DFT results

r2SCAN+D3 gives pyrite-type nickel disulfide an isotropic modulus of rigidity of 73.7 GPa, an E (polycrystalline average) of 177 GPa, a ν_iso of 0.199, an elastic stiffness coefficient c11 of 202 GPa, an elastic stiffness coefficient c12 of 45.9 GPa and an elastic stiffness coefficient c13 of 45.9 GPa.
When CdS (P63mc) is measured, the Young's modulus is 45 GPa and the Poisson's ratio is 0.364 (isotropic average of measured elastic constants). When CdS (hexagonal, P63mc) is measured, the shear modulus is 15 GPa (polycrystal, 293 K). HSE06+D3 predicts that zinc-blende cadmium sulphide (#216) has an isotropic modulus of rigidity of 17.0 GPa, an E (polycrystalline average) of 46.9 GPa, a ν_iso of 0.382, an elastic stiffness coefficient c11 of 78.1 GPa, an elastic stiffness coefficient c12 of 60.1 GPa and an elastic stiffness coefficient c13 of 60.1 GPa.